## Si3CO8 [C2], neutral H interstitial, 24-atom cell
PBE+D3(BJ) results
calculated maximum gap around the Fermi energy: 2.861 eV
calculated E_gap (HOMO-LUMO): 1.736 eV

## AlAg [P4/mmm]
MACE-MPA-0 (machine-learned potential) results
compression modulus: 77 GPa

## FeCo3 [C2/c]
AM05 results
magnetic moment per atom: 1.77 μB per atom

## stishovite (SiO2) [P42/mnm]
DFT (LDA) results
V/N: 7.7 Å^3/atom
expt.: volume = 7.79 Å³/atom (diffraction)